Simulation summary

When InCsAs (C2/m, #12) is calculated with PBEsol (remark: doubtful), the average ε_∞ is 9.903 and the long-wavelength index of refraction (isotropic average) is 3.147.
We ran PBEsol on MgZrF6 (magnesium hexafluorozirconate) (P4/mmm, #123) (+0.8% biaxial strain in the (001) plane) and found that its energy relative to the unstrained structure is 1.138 meV/atom and its mean in-plane stress σ_∥ (positive = tensile) is 1.920 GPa.
We ran SOGGA on cubic double perovskite barium iron molybdate (-2.4% biaxial strain in the (110) plane, other dimensions held) and found that its net magnetic moment μ is 0.40 μB/atom. Experimentally, unstrained Ba2FeMoO6 (Fm-3m) has a saturation moment per atom of 0.36 μB (powder, SQUID magnetometry).
We ran PET-OMat-S (machine-learned potential) on TlSe-type In0.5Ga0.5Se (+1.2% biaxial strain in the (001) plane) and found that its volume is 27.3 Å3/atom.